Simulation summary

Within BEEF-vdW, 3R-CuFeO<sub>2</sub> is found to have a volume of 11.9 Å³ per atom. In the lab, it shows a volume of 11.41 Å³/atom (diffraction).